Sr<sub>2</sub>Ca<sub>2</sub>MgZn<sub>3</sub> [Fmmm] by MS-B86bl -> DOS near E<sub>F</sub> (about ±0.4 eV) 0.766 states/eV per atom
Cs<sub>2</sub>HfBrCl<sub>4</sub>I [I4mm] by PBEsol -> calculated band gap E<sub>g</sub> 2.96 eV
W<sub>2</sub>Mo (001) surface [Cmcm], 11.1 Å thin film by LDA (VWN) (remark: doubtful: it includes the strain energy of another functional's geometry) -> specific surface energy 3.52 J m-2
CsMgInAs<sub>2</sub> [C2/m], neutral arsenic vacancy (VAs) (5-fold site), 30-atom supercell, referenced to the pure elements by PBEsol -> energy of formation 2.28 eV
low-cristobalite AlPO<sub>4</sub> (110) surface, 5.1 Å thin film by r²SCAN -> calculated band gap E<sub>g</sub> 6.64 eV [measured: bulk AlPO4 (phase not stated): optical gap = 8.1 eV]
TiNi<sub>2</sub>Cu (100) surface [Pmmn], 4.2 Å thin film by r²SCAN+rVV10 -> specific surface energy 2.37 J m-2
SrPtGa [P-6m2] by SCAN -> DOS near E<sub>F</sub> (about ±0.4 eV) 0.591 states/eV per atom
Cd5STe4 [Cm], P substituting for Te (site 4 of 4), 1 in 12 by PBEsol+D3(BJ) -> substitution energy E<sub>sub</sub> 1.10 eV
Al<sub>2</sub>B<sub>3</sub>N<sub>5</sub> [Imm2], germanium replacing boron (GeB) (site 2 of 2), substituted fraction x = 1/15 by PBEsol -> substitution energy E<sub>sub</sub> 4.11 eV
NdAgSn [P6<sub>3</sub>mc] by HSE06 -> magnetization M 1.15 μ_B/atom
wolframite-type ScNbO<sub>4</sub>, potassium replacing scandium (KSc), substituted fraction x = 1/8 by PBEsol (remark: doubtful) -> calculated widest gap in the density of states around E<sub>F</sub> 2.933 eV [measured: ScNbO4 (P2/c): optical gap = 4.8 eV (from a fit with excitons, not a Tauc plot, at room temperature, by diffuse reflectance, on a powder)]
Mg<sub>3</sub>NiPd<sub>2</sub>Ga<sub>3</sub> [P-62m] by r²SCAN (remark: doubtful) -> DOS near E<sub>F</sub> (about ±0.4 eV) 0.375 states/eV per atom
FeTi2Si2 [P4/mbm] by MACE-MPA-0 (machine-learned potential) (remark: without LO-TO splitting) -> highest Γ-point phonon frequency 429 cm-1
MgPbS2 [R-3m] by PBEsol -> Debye temperature from elastic constants 298.2 K
RhSn<sub>2</sub> (111) surface [Fm-3m], 10.9 Å thin film by HSE06 -> calculated band gap E<sub>g</sub> 0.00 eV [measured: bulk RhSn2 (C16, I4/mcm): band gap = 0 eV (a metal, no gap)]
1T-PtS<sub>2</sub> by DD-r²SCANH -> calculated widest gap in the density of states around E<sub>F</sub> 1.072 eV, calculated highest occupied to lowest unoccupied eigenvalue gap 1.072 eV [measured: band gap = 0.95 eV (layer-type structure)]
Li<sub>4</sub>IrO<sub>5</sub> (110) surface [I4/m], 9.4 Å thin film by r²SCAN -> mean nearest-neighbor separation 1.933 Å, film thickness measured between the outermost atomic centers 8.181 Å, minimum nearest-neighbour distance 1.894 Å
Bi<sub>2</sub>InSe<sub>4</sub>Cl [C2/m], neutral bismuth vacancy (VBi), 24-atom supercell, referenced to the pure elements by PBEsol -> energy of formation 3.36 eV
Ba2Pt6GaGe [R-3m], neutral Pt vacancy, 30-atom cell, from the pure elements by r²SCAN -> energy of formation 1.04 eV
TaNbW<sub>2</sub> [P4/mmm] by PBEsol -> ΔH<sub>f</sub> -0.07 eV atom⁻¹
ScNi4Pt [Cmmm] by r²SCAN -> density ρ 9.796 g/cm^3, mean nearest-neighbor separation 2.443 Å, unit cell dimension a 4.652 Å, unit-cell parameter b 8.721 Å, lattice parameter c 3.968 Å, Ni–neighbour distance averaged over the 6 closest atoms 2.395 Å
Pd2Au4In3 [C2/c], (001) surface, 10.2 Å film by PBEsol -> specific surface energy 0.93 J m-2
Mg<sub>3</sub>Y<sub>3</sub>AuCu<sub>2</sub> (10-10) surface [P-62m], 12.8 Å thin film by v2-sregTM -> WF 3.21 eV
KGdS2 [R-3m] by PBEsol+SOC -> largest local magnetic moment (spin contribution) 6.734 μ_B, largest single-atom μ<sub>orb</sub> (magnitude) 0.031 μ_B
U<sub>2</sub>Ir<sub>2</sub>In [P4/mbm] by TM -> calculated band gap E<sub>g</sub> 0.00 eV
Ir3Sn4 [R-3m], (10-11) surface, 10.7 Å film by HSE06 (remark: doubtful: it includes the strain energy of another functional's geometry) -> specific surface energy 1.14 J m-2
GaAlS<sub>2</sub>Se (010) surface [Cm], 5.6 Å thin film by HSE06 (remark: doubtful: the cells may differ in a second way, such as a distortion that only some of them made, so their differences needn't come from the stated change) -> EA 3.73 eV
OsOF<sub>3</sub> [Cmcm], free-standing 2D crystal, 1 monolayer by HSE06+D3(BJ) -> WF 8.36 eV
Mg<sub>3</sub>CdB<sub>8</sub> [P6/mmm] by SevenNet-0 (machine-learned potential) -> volume 10.1 Å³/atom
AlVO<sub>4</sub> [Pnc2], neutral vanadium vacancy (Vac<sub>V</sub>), 24-atom simulation cell by DD-RSH-CAM -> calculated widest gap in the density of states around E<sub>F</sub> 2.606 eV, calculated highest occupied to lowest unoccupied eigenvalue gap 2.606 eV, net magnetic moment of the simulation cell (spin only) 5 μ_B, largest local magnetic moment (spin contribution) 0.805 μ_B
PbSnSe<sub>2</sub> [P4/nmm] by PET-MAD-S 1.6 (machine-learned potential) -> volume 28.8 Å³/atom
NaBa3Ru2O9 [P-3m1], neutral C interstitial, 30-atom cell, from the pure elements by rMS-RPBEl (remark: doubtful: it includes the strain energy of another functional's geometry) -> energy of formation 1.55 eV